r2SCAN+rVV10 predicts that Tl3SbS3 in R3m has a shear modulus of 11 GPa and a Young's modulus of 29 GPa.
r2SCAN+rVV10 gives PrNdTe2 in P-3m1 a bulk modulus of 61 GPa.
DFT (r2SCAN) predicts that PtGaSi in Cmce has a volume of 16.0 Å³/atom.
the Bethe-Salpeter equation for an X-ray absorption spectrum (on r2SCAN's bands) gives (NF3)(CF4) in Pc a cross-section at the first peak of the N K edge by the Bethe-Salpeter equation of 24.96 Mb.
AMSET without the carriers' screening of phonons (r2SCAN's bands fitted to HSE06's, with spin-orbit coupling) gives Li3PbBi3Te7 in R3 (temperature: 600, bands: hse06, carriers: electrons, doping: 19) a share of polar phonons in the pure crystal's scattering of electrons at 600 K of 90 %, a rate at which polar phonons scatter electrons in the pure crystal at 600 K of 110.2 per ps and a Seebeck coefficient with 10¹⁹ electrons per cm³ at 600 K by AMSET of -341 μV/K.
DFT (r2SCAN) predicts that the (10-2) surface of Ni2V8O15 in C2/c has a work function of 4.09 eV.
r2SCAN, from the Fermi surface gives CaN4 in P4/mbm a mean plasma frequency of 2.99 eV.
DFT (r2SCAN) predicts that gallium(III) phosphide in P6_3/mmc has a magnetic moment of 0.00 μB/atom.
r2SCAN+rVV10 predicts that Mg2CdZn2Se5 in Imm2 has a volume of 25.0 Å³/atom.
DFT (r2SCAN) gives the (20-1) surface of Ca5(BO3)3F in Cm a surface energy of 0.68 J/m2.
hybrid DFT (HSE06) predicts that LiTl2CrF6 in Fm-3m (remark: the magnetic order is undecided) has a magnetic moment of 0.30 μB/atom.
r2SCAN's harmonic phonons, and in part a learned potential's expansion of a structure that it relaxed and DFT didn't predicts that calcite-type aluminum orthoborate has a zero-point shift of the gap, with r2SCAN's phonons of -779 meV, a shift of the gap at 300 K from the static crystal's, with r2SCAN's phonons of -834 meV and a change of the gap with temperature near 300 K, with r2SCAN's phonons of -0.482 meV/K.
hybrid DFT (HSE06) gives double perovskite Ba2ScSbO6 a calculated band gap of 5.35 eV. When it is measured, the band gap is 4.2 eV (powder, diffuse reflectance).
Boltzmann equation in PET-OMat, on a structure that the potential relaxed and DFT didn't gives manganese(II) carbonate in R-3c (temperature: 300) a share of the lattice thermal conductivity that is tunnelling between modes at 300 K by the Boltzmann equation in a learned potential of 6.00 %, a share of the heat-carrying phonons' scattering that is by four-phonon collisions at 300 K by the Boltzmann equation in a learned potential of 11.0 %, a free path beyond which half of the heat is carried at 300 K by the Boltzmann equation in a learned potential of 12.1 nm, a lattice thermal conductivity along a at 300 K by the Boltzmann equation in a learned potential of 5.72 W/(m K), a lattice thermal conductivity along b at 300 K by the Boltzmann equation in a learned potential of 5.72 W/(m K) and a lattice thermal conductivity along c at 300 K by the Boltzmann equation in a learned potential of 6.09 W/(m K). When it is measured, the thermal conductivity is 3.85 W/(m K) (polycrystal, 97% dense, 304 K, measured on a machined disk).
hybrid DFT (HSE06) gives Cs4ZnSnBi2Te2 in Pccm a volume of 47.3 Å³/atom.
DFT (r2SCAN) predicts that Li2MgMn3GeAs2 in P4/nmm has a formation energy of -0.56 eV/atom.
DFT (r2SCAN) gives the (121) surface plane of braggite (PdPt3S4) a surface energy of 1.02 J/m2.
Boltzmann equation in r2SCAN+rVV10 predicts that GeSiSe3 in C2/m has a share of the lattice thermal conductivity that is tunnelling between modes at 300 K by the Boltzmann equation in r2SCAN of 2.00 %, a ratio of the best direction's lattice thermal conductivity to the worst's at 300 K by the Boltzmann equation in r2SCAN of 12.67, a lattice thermal conductivity in its worst direction at 300 K by the Boltzmann equation in r2SCAN of 0.79 W/(m K), a mean width of the phonons, as a share of their frequency, at 300 K by the Boltzmann equation in r2SCAN of 1.10 % and a mean lattice thermal conductivity at 300 K by the Boltzmann equation in r2SCAN of 4.73 W/(m K).
DD-r2SCANH with spin-orbit coupling gives bixbyite indium(III) oxide an excess of the least direct gap over the band gap by DD-r2SCANH of 0.00 eV.
DFT (r2SCAN) predicts that a Mg2ZnGa(001) slab in I4/mcm has a surface energy of 0.82 J/m2.
DFT (r2SCAN) predicts that an Ag2AuRhS4(100) slab in Pbam has an ionization potential of 5.54 eV.
r2SCAN+rVV10 predicts that orthorhombic germanium monoselenide has a density of 5.32 g/cm³, an energy above competing phases of 30 meV/atom and a cohesive energy of 3.59 eV/atom. Experimentally, it has a density of 5.52 g/cm³ (orthorhombic) and a cohesive energy of 642 kJ/mol, or 3.33 eV per atom (heats of formation).
phonons alone in PBEsol, with the spins held in order, at 300 K gives CoNiPt in Imm2 a phonon-limited resistivity at 300 K of 3.62 μΩ cm and a phonon-limited mean free path of electrons at 300 K of 42.3 nm.
Meep, on r2SCAN with the gap of HSE06 gives TiSnO3 in R3m an efficiency of a flat lens's zone at 633 nm of 67 %.